Computed values

According to r2SCAN meta-GGA, SnGe2O6 (Pbcn) has a calculated lowest direct bandgap of 2.53 eV. At the r2SCAN0 level, ZrLu2O5 (Cmcm) shows a heat of formation of -3.86 eV/atom. According to r2SCAN meta-GGA, SnZr2 (I4/mcm) has a bulk modulus B0 of 110 GPa. According to HSE06 hybrid DFT, SrI2 (P4_2/mnm) has a heat of formation of -1.88 eV/atom. Experiment gives SrI2 (Pbca) a formation enthalpy of -570 kJ/mol (298 K). According to r2SCAN meta-GGA, Al3Te5 (P2_1/c) has a density of 4.28 g cm⁻³ and a cohesion energy of 3.21 eV/atom. At the anisotropic Eliashberg theory in r2SCAN level, Hf5O2N5 (C2/m) shows a superconducting transition temperature from anisotropic Eliashberg theory with the r2SCAN functional of 0.3 K. According to G0W0@r2SCAN, In3Se4 (R-3m) has a G0W0 band narrowing at the Fermi level (r2SCAN starting point) of -4 %, a r2SCAN+G0W0 occupied QP bandwidth of 7.52 eV and a quasiparticle residue ZF at the Fermi surface in G₀W₀ starting from r2SCAN of 0.70. According to r2SCAN meta-GGA, ScBO3 (P2_1/c) has a modulus of rigidity of 103 GPa and a modulus of elasticity of 259 GPa. At the r2SCAN meta-GGA level, the ZnCd2Mg4Li14Si7Te28(010) surface (Cm) shows a γ_surf of 0.42 J/m^2. At the r2SCAN+rVV10 level, Cu3GeS4 (P-43m) shows a modulus of rigidity of 34 GPa and a modulus of elasticity of 91 GPa. At the r2SCAN+rVV10 level, the NF3(10-13) surface (P6_3) shows a γ_surf of 0.09 J/m^2. According to Boltzmann equation in r2SCAN, Ta7O19B (Pm) (temperature: 300) has a Tr(κL)/3 at 300 K from DFT (r2SCAN) and the Boltzmann transport equation of 3.52 W/mK, a minimum over directions of the r2SCAN lattice thermal conductivity (LTC) at 300 K of 1.34 W/mK, a κph anisotropy (most conductive over least conductive direction) at T = 300 K in r2SCAN of 5.6, a mode-averaged phonon linewidth normalized by frequency at 300 K with the r2SCAN meta-GGA of 4.8 % and a proportion of κL due to wave-like phonon tunnelling at 300 K (Boltzmann equation, r2SCAN) of 24.13 %. At the r2SCAN meta-GGA level, SnIn7O12 (Pa-3) shows a heat of formation of -1.81 eV/atom. At the HSE06 hybrid DFT level, Cd3Te2S (Cmc2_1) shows a calculated lowest direct bandgap of 1.70 eV. At the DFT (PBEsol) level, the W2TaB(111) surface (Cmcm) shows a vacuum work function of 4.77 eV. At the r2SCAN+rVV10 level, Po3Se4 (P3_121) shows a volume per atom of 29.9 Å3/atom. At the r2SCAN+rVV10 level, the Sn2BaS2(01-11) surface (P-3m1) shows a γ_surf of 0.54 J/m^2. At the AMSET without the carriers' screening of phonons (r2SCAN's bands fitted to HSE06's, with spin-orbit coupling) level, Cu3Au3Ta2Se8 (C222) shows a p-type carrier mobility at 600 K computed with AMSET of 59 cm²/Vs, a (S²σ)_max for hole doping (AMSET, T = 600 K) of 19.8 μW/(cm K²), a thermoelectric power from AMSET for 10¹⁹ holes/cm³ at 600 K of 414 uV/K, a p-type zT_max at 600 K for an assumed κ_lat of 0.80, an AMSET hole mobility along the second-best axis at 600 K of 82 cm²/Vs and a 1/τ_POP (holes, pure crystal, 600 K) of 39.1 per ps. At the r2SCAN+rVV10 level, VLiO3 (R3c) shows a heat of formation of -2.55 eV/atom. At the HSE06 hybrid DFT level, PbPdTi (F-43m) shows a calculated Eg of 0.59 eV. At the r2SCAN meta-GGA level, WInO4 (P-3m1) shows a modulus of rigidity of 17 GPa and a modulus of elasticity of 45 GPa. According to GW (G0W0@r2SCAN), SiP (P6_3/mmc) has a calculated Eg of 1.51 eV. Experiment gives SiP (Cmc21) a band gap of 1.71 eV. According to G0W0@r2SCAN, MgHg4Cd3 (I4/mmm) (start: r²SCAN) has a hot-electron lifetime at 2 eV (G0W0) of 13.2 fs, an inelastic mean free path of electrons at 2 eV from one-shot GW of 17.3 nm, a G0W0 quasiparticle lifetime of holes 2 eV below the Fermi level of 10.1 fs, an inelastic scattering length of holes at 2 eV in the G0W0 approximation of 11.8 nm and an inelastic mean free path of electrons at 5 eV from one-shot GW of 3.4 nm. According to r2SCAN meta-GGA, V5TaC4 (C2/m) has a width of the spectral range with hyperbolic behavior of 0.00 eV, a C* of 4, a lightness index L* of 78, an a* (redness/greenness) of -2, a b* value of 3 and a lowest plasma energy Ep over electric-field directions of 2.22 eV. At the DFT (PBEsol) level, TmGaAl (P-6m2) shows a volume per atom of 19.1 Å3/atom. According to r2SCAN meta-GGA, Li3GeSb3Te7 (R3m) has a bulk modulus B0 of 34 GPa. At the Boltzmann equation in r2SCAN+rVV10 level, GaHgCsTe3 (C2/c) (temperature: 300) shows a Tr(κL)/3 at 300 K from DFT (r2SCAN) and the Boltzmann transport equation of 0.30 W/mK, a minimum principal component of κph(300 K) from the BTE at the r²SCAN level of 0.19 W/mK, a ratio of largest to smallest principal lattice thermal conductivity at 300 K from the phonon Boltzmann equation at the r²SCAN level of 1.93, a mean fractional phonon linewidth ⟨Γ/ω⟩ at T = 300 K from vdW-corrected r²SCAN of 6.4 % and a relative coherence contribution to the lattice thermal conductivity at 300 K (dispersion-corrected r2SCAN) of 43 %. At the r2SCANh level, La4Si2O7Te3 (I4_1/amd) shows a calculated Eg of 2.73 eV. At the DFT (PBEsol) level, the PtRu(20-21) surface (P-6m2) shows a γ_surf of 2.43 J/m^2. According to HSE06 hybrid DFT, CrGeO3 (P-31m) has a calculated Eg of 4.65 eV. According to r2SCAN+U, V2CeSrO8 (P2_1/c) has a modulus of rigidity of 37 GPa and a modulus of elasticity of 98 GPa. According to r2SCAN+rVV10, Ti2Hf2Sc3Ge2N10 (P-3m1) has a volume per atom of 11.1 Å3/atom.